Computed values

Lu2MgS4 (space group Fd-3m), (100) surface by r²SCAN (remark: may be polar) => surface energy σ 0.93 J/m²
Mn4Fe2Ga3 (space group P-3m1), (11-20) surface, slab: large by r²SCAN => adsorption energy E_ads of O at the r2SCAN level -0.931 eV
BaPt (space group P6_3/mmc), (10-10) surface by r²SCAN => adsorption energy E_ads of H at the r2SCAN level -0.49 eV
Pt3Sn2Sb4 (space group Pm), (11-2) surface by GGA-PBEsol => surface energy σ 0.89 J/m²
La2Co (space group C2/m) by r²SCAN => cell volume per atom 28.6 A^3/atom
HgBeSe2 (space group I-42d) by the study of doping limits (r2SCAN, against HSE06's band edges) => n-type doping limit (E_CBM − EF) 0.265 eV, p-type pinning energy relative to the VBM -0.27 eV
Th4SbTe3 (space group P4/mmm), (104) surface by r²SCAN => ΔE_ads of undissociated NH3 at the r²SCAN level -1.04 eV
Ba3ZnTiWO9 (space group P63mc), (10-10) surface by band alignment (HSE06, as a correction to r2SCAN) (remark: about 1.4 eV less on a face of like energy) => barrier height for electron injection from InP (HSE06) 3.20 eV
NiCoO3 (space group R-3) by r²SCAN => density 6.30 g/cm³, decomposition energy ΔEd (compound minus competing phases) -2 meV per atom, cohesive energy per atom 4.78 eV atom⁻¹, density of states at the Fermi energy 0.37 per eV per atom
CdMnTeO6 (space group P312), (0001) surface by r2SCAN+U (remark: may be polar) => surface energy σ 1.70 J/m²
In3Al8BiP12 (space group P1) by r²SCAN => calculated band gap 0.59 eV
La5Ge3 (space group P6_3/mcm), (10-12) surface by GGA-PBEsol => surface energy σ 0.85 J/m²
Hf6Zn7 (space group R-3m) by r²SCAN => bulk elastic modulus 118 GPa
Mg6AgGa3 (space group P2_1/m) by r²SCAN => total magnetic moment per atom 0.00 μB/atom
holmium orthochromite (space group Pnma), (121) surface by band alignment (HSE06, as a correction to r2SCAN+rVV10) (remark: about 0.3 eV more on a face of like energy; 4f levels left out) => ΔEc relative to Si (HSE06, lowest-energy surface) 2.01 eV
Tl2SiS3 (space group P-1), (011) surface by r2SCAN+rVV10 => surface energy σ 0.22 J/m²
V6OsSi (space group Pm-3) by r²SCAN => density 8.28 g/cm³, decomposition energy ΔEd (compound minus competing phases) 28 meV per atom, cohesive energy per atom 5.54 eV atom⁻¹, density of states at the Fermi energy 0.72 per eV per atom
NiPt3O6 (space group Cmmm) by r2SCAN+U => density 11.01 g/cm³, decomposition energy ΔEd (compound minus competing phases) -21 meV per atom
rock-salt lead monoselenide, (110) surface by RPBE => E_ads(O) from RPBE 1.93 eV, ΔE_CO* (RPBE) -0.02 eV, O adsorption energy minus CO adsorption energy (RPBE) 1.96 eV
K16YBi7Cl40 (space group Cm) by HSEsol => E_form -1.72 eV atom⁻¹
RbSnTe2 (space group I4/mcm) by r2SCAN+rVV10 => total magnetic moment per atom 0.00 μB/atom
As2Te3O11 (space group P-1) by r2SCAN+rVV10 => density 5.07 g/cm³, decomposition energy ΔEd (compound minus competing phases) -13 meV per atom, cohesive energy per atom 4.01 eV atom⁻¹
ScV3O9 (space group P21) by r2SCAN+rVV10 => E_form -2.78 eV atom⁻¹
NiCdBi (space group F-43m), (111) surface by RPBE (remark: relaxed again to a volume 9% larger than its try's) => ΔE_CO* (RPBE) -1.17 eV, ΔE_COOH* (RPBE) -0.55 eV, difference in adsorption energies ΔΔE_ads(CO − COOH) at the RPBE level -0.62 eV
GaAlSb2 (space group P-4m2) by G0W0@r2SCAN => calculated G0W0 band gap 1.26 eV
AgCdGaSe3 (space group Cm) by HSE06 => total magnetic moment per atom 0.00 μB/atom
BiAl(BO3)2 (space group C2) by r2SCAN+rVV10 => shear modulus G 26 GPa, Young's modulus 62 GPa
Ba4AuSn11O16 (space group P1) by r²SCAN => bulk elastic modulus 32 GPa
Ga2BiTe (space group P-3m1) by r2SCAN+rVV10 => bulk elastic modulus 31 GPa
FeSi-type PdAl, (110) surface by r²SCAN => surface energy σ 1.84 J/m²
LaOS (space group Cmce) by r²SCAN => cell volume per atom 19.6 A^3/atom [experiment: volume = 19.43 Å³/atom (diffraction)]
zinc tin nitride (space group P3m1) by r²SCAN => total magnetic moment per atom 0.00 μB/atom